Simulation summary

double perovskite strontium yttrium niobate, at 8 GPa / hybrid DFT (HSE06) / theoretical smallest valence-to-conduction band gap at the same k-point: 5.063 eV [lab value: Sr2YNbO6 (P21/c) at ambient pressure: band gap 3.9 eV (powder, diffuse reflectance)]
monoclinic Cu2KRb3As2 (Pm, #6) / BEEF-vdW / ΔHf: -0.35 eV/atom
MnFeGe2 (P4/mmm), -0.75% biaxial strain in the (100) plane / MACE-MPA-0 (machine-learned potential) / cell volume per atom: 12.1 Å^3/atom
hexagonal Hf2N2Se (P63/mmc, #194), +1.6% biaxial strain in the (0001) plane, other dimensions held / mBJ / CBM effective mass: 0.46 m_0
trigonal ZnMg5Se3Te3 (P3m1, #156), -0.75% biaxial strain in the (11-20) plane / DFT (PBEsol) / theoretical smallest valence-to-conduction band gap at the same k-point: 1.615 eV
rhombohedral Zn3Hg2Te5 (R3m, #160) / PET-MAD-S 1.6 (machine-learned potential) / cell volume per atom: 31.2 Å^3/atom
cubic antiperovskite Sr3SiO / DFT (r2SCAN) / lattice parameter a: 5.042 Å / density ρ: 3.976 g/cm3 / mean distance to the closest neighbouring atom: 2.730 Å
C6H7N3OS (P21/c), at 2 GPa / rVV10 / cell volume per atom: 9.3 Å^3/atom [lab value: C6H7N3OS (P21/c) at ambient pressure: volume 9.96 Å³/atom (294 K, diffraction)]
CuGaTe2 (Pm), -1.6% biaxial strain in the (001) plane / HSE06+D3(BJ) (remark: doubtful) / theoretical smallest valence-to-conduction band gap at the same k-point: 0.975 eV [lab value: unstrained CuGaTe2 (chalcopyrite, I-42d): band gap 1.18 eV]
Sr2GeO2Te2 (C2/m), at 6 GPa / DFT (PBEsol) / hole effective mass mh* harmonically averaged over directions: 0.312 m_0
rhombohedral Cu3Mg2SbO6 (R-3c, #167), -1.6% biaxial strain in the (10-10) plane / DFT (r2SCAN) / theoretical smallest valence-to-conduction band gap at the same k-point: 1.549 eV
monoclinic VMgSbO6 (Cm, #8) / DFT (PBEsol) / CBM effective mass: 2.75 m_0